compound; space group; case; method; remark; result; expt.
CuZn5; R32; -; optB88-vdW; -; lowest optical phonon frequency at Γ (imaginary shown as negative) 138.0 cm-1; -
AsClSr₂; R3̄m; under biaxial strain of +2% in the (0001) plane; r²SCANh; -; calculated bandgap energy 2.24 eV; -
MnSnZn; P4/nmm; -; optB88-vdW; not the ground state; net magnetic moment μ 0.94 μ_B/atom; -
BiOSe; I4/mmm; -; HSE06; -; ΔE_f -0.71 eV/atom; -
B₂BaCdO₅; C2; at the lattice parameters of BaMgB₂O₅; HSE06; -; calculated bandgap energy 4.66 eV; -
RbMgAs; P4/nmm; -; PBEsol+D3; -; CBM effective mass 0.13 mₑ; -
MgSe₂Sn₄Te₃; R3m; at the lattice parameters of Pb₄MgSe₂Te₃; GGA-PBEsol; -; lowest optical phonon frequency at Γ (imaginary shown as negative) 31.22 cm-1; -
4Hb-S₂Ta; -; under biaxial strain of -1% in the (0001) plane; r²SCAN+D3(BJ); without LO-TO splitting; ω_max(Γ) 403 cm-1; unstrained S2Ta (2H, P63/mmc): highest zone-centre phonon = 404 cm⁻¹ (single crystal, 300 K, Raman spectroscopy)
Ca₈CdPd₃; P422; -; GGA-PBEsol; -; atomic volume 27.7 A^3/atom; -
ClCs₃I₂; P3̄m1; -; GGA-PBEsol; -; atomic volume 50.1 A^3/atom; -
Ag₂BaP₄; Fddd; -; LDA; doubtful: it includes the strain energy of another functional's geometry; ΔE_f -0.31 eV/atom; -
AlCoMn; P4/nmm; -; LDA; -; atomic volume 10.9 A^3/atom; -
CaSe₄Sn₃; Pm3̄m; -; optB88-vdW; -; ΔE_f -0.98 eV/atom; -
Ge₂Pb₃S₂Se₃; R3m; -; r²SCAN; -; CBM effective mass 0.22 mₑ; -
As₂PS₃Sc₆; C2/m; -; HSE06; -; "DOS near E_F (about ±0.4 eV) 0.323 states/eV per atom; highest zone-center phonon frequency of the computed cell 346.1 cm-1; ΔH_mix relative to Sc₂AsS (R3̄m) and Sc₂PS (R3̄m) 1.395 meV per atom"; -
Au₂CdSSe₂SiTe; Cm; -; HSE06; -; "mean bond length at the S site for 3-fold coordination 2.317 angstrom; mean bond length at the Se site for 3-fold coordination 2.485 angstrom"; -
CdHgS₄Se₂Zn₄; Cm; -; TM; doubtful: it includes the strain energy of another functional's geometry; ΔH_mix relative to HgZn₂S₂Se (Imm2) and CdZn₂S₂Se (Imm2) -0.260 meV per atom; -
Zr2S3Se; P-3m1; -; r²SCAN+D3(BJ); -; lowest optical phonon frequency at Γ (imaginary shown as negative) 67.35 cm-1; -
SeTeZn₂; Pmm2; -; ωB97X; -; calculated smallest direct gap 6.172 eV; ZnSe0.5Te0.5 (alloy, F-43m): band gap = 2.12 eV
NiSn₄; I4/mmm; -; GGA-PBEsol; without LO-TO splitting; ω_max(Γ) 175 cm-1; -
Ga₅Sb₃Se₃; Pmm2; -; r²SCAN; -; atomic volume 28.1 A^3/atom; -
Al₃PdZr₂; R3̄m; uniaxially strained by +3% along [11̄00]; EAM (force field); doubtful: it relaxed to a cell whose proportions differ from the given one's by over 8%; lowest optical phonon frequency at Γ (imaginary shown as negative) 76.61 cm-1; -
BeIn2SiN4; I-42m; -; PET-OMAD-S (machine-learned potential); -; "c44 105.8 GPa; Voigt-Reuss-Hill Poisson ratio ν_VRH 0.290; longitudinal wave velocity of the polycrystalline aggregate 6.868 km/s; shear sound speed (polycrystalline) 3.735 km/s; θ_D^el 547.5 K"; -
Ag₂Ba₂O₃; C2/m; -; r²SCAN; -; CBM effective mass 0.72 mₑ; -